Cr5Ge3 (I4/mcm) / vdW-DF-cx / heat of formation: -0.03 eV/atom
rock-salt YbS (Fm-3m) / vdW-DF-cx / cell length a: 5.488 Å [measured: a = 5.677 Å (diffraction)]
rock salt hafnium monocarbide / HSE06+D3 / elastic constant C33: 581 GPa / elastic constant C44: 200 GPa / elastic constant C66: 200 GPa [measured: C44 180 GPa]
B3 beryllium telluride, structure from r2SCAN relaxation / r2SCAN with independent particles and r2SCAN's gap, at 589 nm / refractive index (RI): 2.84 / refractive index anisotropy (Δn): 0.000 [measured: refractive index 2.65 (at 589 nm)]
monoclinic lithium carbonate / PBE+D3 / calculated band gap: 5.11 eV [measured: optical gap 7.5 eV (roughly, between 7.1 and 7.6 eV by the onset's assumed shape, at 295 K, by reflection electron energy loss spectroscopy)]
chromium metal (Cr) (Im-3m) / PBE (remark: in its own antiferromagnetic order) / net spin moment: 0.00 μB per atom
Ga2Au (Fm-3m) / revPBE / mean atomic volume: 20.4 Å^3/atom [measured: volume 18.57 Å³/atom (diffraction)]
V3BiPb3O12 (Cc) / r²SCAN / cohesive energy (Ec): 5.20 eV/atom
chalcopyrite silver thiogallate / LAK / elastic constant C33: 75.1 GPa / elastic constant C44: 30.1 GPa / elastic constant C66: 32.6 GPa [measured: C33 75.8 GPa (chalcopyrite, Brillouin scattering), C44 24.1 GPa (chalcopyrite, Brillouin scattering), C66 30.8 GPa (chalcopyrite, Brillouin scattering)]
C15 ZrFe2 (Fd-3m) / BEEF-vdW / elastic constant C33: 218 GPa / elastic constant C44: 84.2 GPa / elastic constant C66: 84.2 GPa
ScAu (Pm-3m) / PBE / mean atomic volume: 19.8 Å^3/atom [measured: volume 19.14 Å³/atom (diffraction)]
Pd3Gd (Pm-3m) / LAK / m_spin(Gd): 7.05 Bohr magnetons
2H-gallium(II) sulfide / revPBE (remark: it relaxed far from the starting structure) / calculated minimum direct band gap: 2.25 eV [measured: smallest direct gap 2.92 eV (modulated reflectance at room temperature)]
monoclinic neodymium orthophosphate / BLYP / ε_inf: 3.41
Ni (Fm-3m) / BLYP / elastic constant C33: 237 GPa / elastic constant C44: 98.3 GPa / elastic constant C66: 98.3 GPa [measured: C44 131.7 GPa (0 K)]
chromium difluoride (CrF2) (P2_1/c) / r2SCAN+D4 / mean atomic volume: 12.9 Å^3/atom [measured: volume 12.96 Å³/atom (diffraction)]
Cr5Si3 (I4/mcm) / PBEsol / cell length a: 8.984 Å / lattice constant c: 4.530 Å [measured: a = 9.17, c = 4.636 Å (tetragonal, X-ray diffraction)]
Ti5Ge3 (P6_3/mcm) / LAK / mean atomic volume: 16.4 Å^3/atom [measured: volume 16.06 Å³/atom (diffraction)]
Laves phase CsBi2 (Fd-3m) / revPBE+D3 / cell length a: 9.659 Å [measured: a = 9.76 Å (C15 Cu2Mg type)]
delafossite copper indium oxide / BLYP (remark: the highest of several in any direction) / νLO(Γ): 640 1/cm
CsTa3O12Se2 (P-3m1) / r2SCAN0 / cell length a: 5.520 Å / lattice constant c: 10.622 Å [measured: a = 5.515, c = 10.571 Å (293 K, diffraction)]
9R-barium ruthenate (R-3m) / r2SCAN+rVV10 / cell length a: 5.741 Å / lattice constant c: 21.471 Å [measured: a = 5.755, c = 21.621 Å (diffraction)]
terbium orthophosphate (TbPO4) (I4_1/amd) / PET-OMat, harmonic, on a structure that the potential relaxed and DFT didn't (remark: without LO-TO splitting) / highest Γ-point phonon frequency: 1008 1/cm [measured: highest zone-centre phonon 1049 cm⁻¹ (zircon, single crystal, 298 K, highest Raman-active mode, B1g internal; 11 of 12 expected Raman modes observed, polarized Raman)]
Ba5B3O9F (Pnma) / revTPSS / cell length a: 7.679 Å / lattice parameter b: 14.805 Å / lattice constant c: 10.299 Å [measured: a = 7.608, b = 14.83, c = 10.287 Å (orthorhombic, Sr5(BO3)3F type, Pnma setting, X-ray diffraction, on the paper's own axes)]